DFT results

According to HSEsol, cubic inverse perovskite Ca3SiO has a computed energy gap of 0.43 eV. In experiments on Ca3SiO (Pnma), the band gap is 0.87 eV (powder, diffuse reflectance). According to B3LYP, C17H15NO4 (P1) (+1% biaxial strain in the (001) plane) has a computed energy gap of 3.69 eV.